r2SCAN meta-GGA predicts that cubic SrTiO3 in Pm-3m has a calculated least direct gap of 2.63 eV. In experiments on it, the smallest direct gap is 3.75 eV (perovskite, ellipsometry).
DFT (PBE) predicts that Re3Te2S2Cl in P-1 has a calculated least direct gap of 1.17 eV.
HSE06 hybrid DFT gives ScAlO3 perovskite a calculated least direct gap of 6.74 eV.
DFT (PBE) predicts that Sr2ZnMoO6 in I4/m has a calculated least direct gap of 2.45 eV.
r2SCAN meta-GGA predicts that Li2Mg2BN3 in P-4m2 has a calculated least direct gap of 3.12 eV.
HSE06 hybrid DFT predicts that Rb2CdGeSe4 in I-42m has a calculated least direct gap of 3.02 eV.
r2SCAN meta-GGA gives V3TeCl4 in Cm a calculated least direct gap of 1.57 eV.
HSE06 hybrid DFT predicts that CsC2N3 in Imm2 has a calculated least direct gap of 5.55 eV.
HSE06 hybrid DFT predicts that 4H-PbI2 in P63mc has a calculated least direct gap of 2.92 eV. When PbI2 (P63mc) is measured, the band gap is 2.46 eV (nanostructure, 6 nm, band-edge photoluminescence peak wavelength).
r2SCAN meta-GGA predicts that Cs2Ca(TeO3)2 in R-3m has a calculated least direct gap of 4.26 eV.
HSE06 hybrid DFT gives thallium lutetium yttrium telluride (Tl2LuYTe4) in I-42m a calculated least direct gap of 1.64 eV.
r2SCAN meta-GGA predicts that NaOsSiO6 in P312 has a calculated least direct gap of 0.51 eV.
HSE06 hybrid DFT gives calcium yttrium niobium oxide (Ca2YNbO6) in P21/c a calculated least direct gap of 5.11 eV.
r2SCAN meta-GGA gives HfOsGe in Pnma a calculated least direct gap of 0.21 eV.
HSE06 hybrid DFT predicts that potassium yttrium copper sulfide (KY2CuS4) in Cmcm has a calculated least direct gap of 2.05 eV.
HSE06 hybrid DFT gives ordered K0.5Na0.5CuO2 in Cmcm a calculated least direct gap of 2.85 eV.
r2SCAN meta-GGA predicts that Na2BaMnO4F in I4/mcm has a calculated least direct gap of 2.01 eV.
HSE06 hybrid DFT gives ScTh2PSe4 in C2/c a calculated least direct gap of 1.32 eV.
r2SCAN meta-GGA predicts that cesium manganese oxide (CsMnO3) in Pbcm has a calculated least direct gap of 1.18 eV.
r2SCAN+U predicts that copper manganese oxide (CuMnO2) in C2/c has a calculated least direct gap of 0.53 eV.
HSE06 hybrid DFT predicts that yttrium hafnium oxide (Y2Hf2O7) in Amm2 has a calculated least direct gap of 4.53 eV.
r2SCAN+D4 gives NHCl4 in P-1 a calculated least direct gap of 2.82 eV.
HSE06 hybrid DFT gives Ag2PdBr2Cl4 in Pnnm a calculated least direct gap of 0.64 eV.
r2SCAN meta-GGA gives Li2CuF5 in C2/c a calculated least direct gap of 1.57 eV.